First-principles data

Formula & Space group & experiment & Functional & Remark & Computed bandgap energy [eV] \\
\hline
BeAlB4 & Cmcm & - & rev-vdW-DF2 & - & 0.00 \\
YCu3Sc2S6 & R3 & - & DFT (r2SCAN) & - & 1.24 \\
BaIr2P2 & I4/mmm & - & DFT (r2SCAN) & - & 0.00 \\
GeSi5 & Pbam & - & hybrid DFT (HSE06) & - & 1.26 \\
Dy6ReO12 & P21/c & - & hybrid DFT (HSE06) & 4f levels left out & 1.87 \\
AuIn5S8 & F-43m & - & hybrid DFT (HSE06) & - & 0.61 \\
Er2W3O12 & Ia-3d & - & PBE0 & 4f levels left out & 6.97 \\
MoO3 & Amm2 & MoO3 (orthorhombic alpha-MoO3, Pnma): band gap 3.2 eV & r2SCAN+rVV10 & - & 1.88 \\
Zn2AsI & Pna21 & - & hybrid DFT (HSE06) & - & 2.32 \\
Ti6Be2C7 & R-3m & - & DFT (r2SCAN) & - & 0.00 \\
MgHg2S3 & Imm2 & - & hybrid DFT (HSE06) & - & 1.54 \\
Pd3Se4 & C2/m & - & DFT-LDA & - & 0.00 \\